With r²SCAN, we obtain for TlSbF4 in P21/c a pressure coefficient dω/dp of the highest optical phonon of -6.1 cm-1/GPa, a −d ln ω<sub>max</sub>/d ln V of -0.20, a lowest mode gamma of vibrations at 50 cm-1 or higher of -1.1 and an elastic bulk modulus of 18 GPa.

In experiments on ZrMn2 (P63/mmc), the bulk modulus is 150 GPa (powder, high-pressure X-ray diffraction). With r²SCAN, we obtain for ZrMn<sub>2</sub> in P6<sub>3</sub>/mmc a pressure coefficient dω/dp of the highest optical phonon of 4.7 cm-1/GPa, a −d ln ω<sub>max</sub>/d ln V of 1.29, a lowest mode gamma of vibrations at 50 cm-1 or higher of 0.7 and an elastic bulk modulus of 84 GPa.